compound, symmetry, system, functional, remark, result, observed
GaInAsSb, "R3m, no. 160", "biaxially strained by +3.6% in the (0001) plane, cell otherwise fixed", GGA-PBE, without LO-TO splitting, highest optical phonon frequency at Γ 192 cm-1, -
SnMg2SiN4, "I-4, no. 82", +3% biaxial strain parallel to (100), GGA-PBEsol, -, m_e* 0.24 m₀, -
Li2CsSb, "Fm-3m, no. 225", -, PBE+D4, -, ΔE_f -0.3 eV atom⁻¹, -
MgSn4O5, P63mc, on the lattice of MgZn4O5, GGA-PBEsol, -, mean nearest-neighbor separation 2.012 Å; average distance from the Sn site to its 4 nearest neighbors 2.126 Å, -
GeSi2C3, P63mc, on the lattice of TiSi2C3, GGA-PBEsol, -, m_e* 0.45 m₀, -
GeSe2, -, "sheet, +0.8% biaxial strain in its plane", GGA-PBEsol, -, elastic strain energy 1.462 meV/atom; mean in-plane 2D stress (positive = tensile) 0.758 N/m, -
Sn3Si5, P-43m, -, GGA-PBE, -, m_e* 0.17 m₀, -
3C-SiC, -, -1.5% strain applied along the [110] axis, GGA-PBE, without LO-TO splitting, highest optical phonon frequency at Γ 791 cm-1, "unstrained SiC (3C (zinc blende), F-43m): highest zone-centre phonon 797.5 cm⁻¹ (292 K, FTIR reflectance)"